Calculated properties

AlGaNP [R3m], under 4 GPa pressure; SCAN+rVV10; volume 14.9 Å³/atom
C2SiTi3 [P6_3/mmc]; SevenNet-0 (machine-learned potential); volume 12.1 Å³/atom [experimental value: volume = 11.89 Å³/atom (diffraction)]
Ge2W [I4/mmm]; vdW-DF; volume 16.4 Å³/atom
B3Ir [P-6m2]; DFT-LDA; volume 8.3 Å³/atom
S2Se2SnW [P-3m1]; r2SCAN+rVV10; volume 21.9 Å³/atom
ordered La3CuSi0.5Ge0.5Se7 [P3], under uniaxial strain of -2.4% in the [1-100] direction; r2SCAN meta-GGA; volume 25.6 Å³/atom
PtS2 [R-3m], (0001)-plane biaxial strain: -3.6%; rev-vdW-DF2; volume 18.8 Å³/atom [experimental value: unstrained PtS2 (P-3m1): volume = 18.26 Å³/atom (diffraction)]
CaCuLa2Sr [P4/mmm]; HSE06 hybrid DFT; volume 39.8 Å³/atom
stannite CdCu2Se4Sn [I-42m], under uniaxial strain of +3% in the [001] direction; PET-MAD-S 1.6 (machine-learned potential); volume 24.7 Å³/atom [experimental value: unstrained CdCu2Se4Sn (I-42m): volume = 24.26 Å³/atom (diffraction)]
LuP2O4Cl [P4/mmm]; HSE06 hybrid DFT; volume 12.5 Å³/atom
Cd2InLiSe2Te2 [Fmm2]; HSE06 hybrid DFT; volume 30.8 Å³/atom
MoPt3 [P4/mmm]; BEEF-vdW; volume 15.7 Å³/atom
PbGa2S2Se2 [Cccm]; HSE06 hybrid DFT; volume 25.2 Å³/atom
O6RuSrTe [P312], under uniaxial strain of -0.8% in the [0001] direction; r2SCAN meta-GGA; volume 14.1 Å³/atom
ordered Sc0.5Al0.5N [Pmmn], under uniaxial strain of +1.5% in the [100] direction; BLYP; volume 10.4 Å³/atom
Hg2Se2TeZn [I-4m2]; r2SCAN meta-GGA; volume 28.9 Å³/atom
NiSn [P6_3/mmc]; r2SCAN meta-GGA; volume 17.0 Å³/atom [experimental value: volume = 18.18 Å³/atom (diffraction)]
PbSe2Te3Zn4 [C2/m]; DFT (PBEsol); volume 22.7 Å³/atom
CaF6VZn [P312]; CAM-B3LYP; volume 13.3 Å³/atom
Li2TlAlSe4 [I-4], -3% biaxial strain in the (001) plane; vdW-DF-C09; volume 24.6 Å³/atom
Zr3CoAu5Al3 [Imm2]; EAM (force field) (remark: doubtful: it relaxed to a cell whose proportions differ from the given one's by over 8%); volume 18.7 Å³/atom
Al3Cd3OS2Sb3 [Cm]; MACE-MPA-0 (machine-learned potential); volume 25.9 Å³/atom
LaCu2Ga3 [P6/mmm]; optB88-vdW; volume 17.8 Å³/atom
Cs2AgBiBr6 [Fm-3m], at 1 GPa; MACE-MPA-0 (machine-learned potential); volume 36.6 Å³/atom
S3Se5Sn3Ti [P3m1]; r2SCAN+D3(BJ); volume 24.1 Å³/atom
Al2MgO4 spinel [Fd-3m], under uniaxial strain of +2.4% in the [111] direction; DFT-LDA; volume 9.4 Å³/atom [experimental value: unstrained Al2MgO4 (Fd-3m): volume = 9.42 Å³/atom (diffraction)]
Al2BiAsTe4 [P2/m]; PET-OMAD-S (machine-learned potential); volume 26.4 Å³/atom
Ti2V [P-3m1]; rev-vdW-DF2; volume 15.5 Å³/atom
Mg3CdS4 [Cmmm]; r2SCAN-L; volume 18.1 Å³/atom
Cu3Au-type CrPt3; DFT (PBEsol); volume 14.4 Å³/atom [experimental value: volume = 14.52 Å³/atom (diffraction)]
As2BaLi4 [R-3m]; DFT (PBEsol); volume 20.1 Å³/atom
ordered Cs0.5Rb0.5AuClF2 [Cm]; PET-MAD-S 1.6 (machine-learned potential); volume 25.4 Å³/atom